DFT results

Task: estimate the GGA-PBEsol result for Sn₃AsO₄F₃ in R3.
Answer: ε(0) 18.2

Q: What does r²SCAN+D3(BJ) give for HfPt₄Se₉Te in P3m1 ((0001) plane strained biaxially by +0.8%) (remark: without LO-TO splitting)?
A: The top zone-centre optical mode is 232 cm⁻¹.

Q: What does r²SCAN give for Ba₂SH₂ in P3̄m1 (at a pressure of 6 GPa)?
A: The V/N is 22.7 Å3/atom.

Task: estimate the r²SCAN result for KCoS₂ in R3m (remark: without LO-TO splitting).
Answer: top zone-centre optical mode 348 cm⁻¹

Task: estimate the GGA-PBEsol result for TaHf2W3 in P4/mmm.
Answer: min. optical phonon freq. at Γ (imag. as negative) 58.35 cm⁻¹

Q: What does LDA give for cubic double perovskite strontium aluminum niobate?
A: The formation energy per atom is -3.43 eV/atom.

Task: estimate the HISS+SOC result for ZrWIr₆ in P6̄m2.
Answer: mean density of states in a window of roughly ±0.2 eV centred on EF 0.265 states/eV per atom

Q: What does mBEEF give for RhPtAl₂ in Pmmm?
A: The V/N is 13.5 Å3/atom.

Q: What does r²SCAN+D3(BJ) give for Sn₂PtS₃Se₃ in P3m1 (uniaxial strain ∥ [0001]: -2.4%)?
A: The lattice parameter a is 3.711 Å, the lattice constant c is 17.02 Å, the crystal density is 6.261 g/cm^3, the average nearest-neighbour interatomic distance is 2.562 Å, the min. S–1NN distance is 2.437 Å and the first-shell S bond distance (max.) is 2.586 Å.

Q: What does MACE-MPA-0+D3(BJ) (machine-learned potential) give for InY2AlN4 in I-4?
A: The bulk modulus B is 125 GPa.

When Au3In (Pmmn) is measured, the volume is 17.98 Å³/atom (diffraction).
Q: What does GGA-PBEsol give for Au₃In in I4/mmm?
A: The V/N is 17.9 Å3/atom.

Task: estimate the LDA result for In₂NbVO₈ in P2.
Answer: calculated band-gap energy 2.20 eV

Q: What does GGA-PBEsol give for GaInSSe in R3m?
A: The G_Hill is 23.78 GPa, the VRH Young's modulus is 61.98 GPa, the elastic stiffness c11 is 89.46 GPa, the elastic stiffness c12 is 40.91 GPa, the elastic stiffness c13 is 34.52 GPa and the elastic stiffness c33 is 76.09 GPa.

Task: estimate the LDA result for Cu₂CdSiSe₂Te₂ in C2.
Answer: V/N 24.2 Å3/atom

Task: estimate the LDA result for Zr2PbAsTe2 in P-4m2.
Answer: mean density of states in a window of roughly ±0.2 eV centred on EF 0.378 states/eV per atom

Task: estimate the optB88-vdW result for ZrRhAl₂ in P4/mmm.
Answer: V/N 16.7 Å3/atom

Task: estimate the PET-OMat-S (machine-learned potential) result for Zn₂Ni₃Si in R3̄m.
Answer: min. optical phonon freq. at Γ (imag. as negative) -33.90 cm⁻¹

Q: What does GGA-PBEsol give for Ti2PtSi2 in Immm?
A: The mean density of states in a window of roughly ±0.2 eV centred on EF is 0.684 states/eV per atom, the G_Hill is 96.38 GPa, the VRH Young's modulus is 245.2 GPa, the directionally averaged bare plasma frequency is 3.701 eV, the orientation-averaged ρλ product is 12.71 10⁻¹⁶ Ω m² and the VRH Poisson's ratio is 0.272.

Q: What does GGA-PBEsol give for Mg2ZrAu4Ge in P4/mmm (on the lattice of Mg2ZrRh4Ge)?
A: The mean density of states in a window of roughly ±0.2 eV centred on EF is 0.417 states/eV per atom.

Task: estimate the GFN1-xTB (tight binding) result for AlGa₃NAs₃ in Pm (remark: without LO-TO splitting).
Answer: top zone-centre optical mode 479 cm⁻¹

Q: What does LDA give for SrPtAl₃ in I4mm?
A: The formation energy per atom is -0.70 eV/atom.

Task: estimate the r²SCAN result for CaMg₅N₂Bi₂ in I4/mmm.
Answer: V/N 18.0 Å3/atom

Task: estimate the PBE0 result for Cd3ZnS3Te in P3m1.
Answer: calculated minimum direct band gap 1.286 eV

Q: What does r²SCAN give for BaMgRh₂N₂ in P4/mmm (constrained to the CaMgRh₂N₂ lattice)?
A: The min. optical phonon freq. at Γ (imag. as negative) is -73.83 cm⁻¹.

Q: What does r²SCAN give for K2CdSnS4 in C2 (-0.8% uniaxial strain along [010])?
A: The energy relative to the unstrained structure is 0.046 meV atom⁻¹ and the uniaxial stress σ (positive in tension) is -0.066 GPa.

Task: estimate the PBE0 result for CsLiGa₂S₄ in I4̄.
Answer: calculated band-gap energy 3.86 eV

Task: estimate the r²SCAN result for Sc3In2GaN6 in P-3m1.
Answer: crystal density 6.260 g/cm^3, average nearest-neighbour interatomic distance 2.240 Å, lattice parameter a 3.211 Å, lattice constant c 15.39 Å and avg. NN distance at the Ga site (6 neighbors) 2.195 Å

Task: estimate the optB88-vdW result for Tl₅Cl₂Br₃ in C2/m (remark: doubtful).
Answer: hole effective mass (harmonic mean over directions) 0.455 m_0

Q: What does PET-OMat-S (machine-learned potential) give for HgZnSSe in Pmm2?
A: The mean phonon thermal conductivity κph at a temperature of 300 K is 2.000 W/(m K) and the orientation-averaged phonon thermal conductivity at 300 K for isotopically pure material is 2.020 W/(m K).

Q: What does PET-MAD-S 1.6 (machine-learned potential) give for CdZnTe₂ in Pmc2₁ (+4.5% [100]/[001] shear strain)?
A: The energy relative to the unstrained structure is 2.728 meV atom⁻¹ and the shear stress is 0.619 GPa.

As measured, MgS (cubic, Fm-3m) has a density of 2.68 g/cm³ (298 K).
Task: estimate the r²SCAN result for MgS (magnesium sulfide) in P4₂/mnm.
Answer: lattice parameter a 6.809 Å, lattice constant c 4.059 Å, crystal density 1.989 g/cm^3, average nearest-neighbour interatomic distance 2.427 Å, min. S–1NN distance 2.427 Å and first-shell S bond distance (max.) 2.466 Å

Task: estimate the MS0 result for Al₅P₃Sb₂ in R3m.
Answer: V/N 24.0 Å3/atom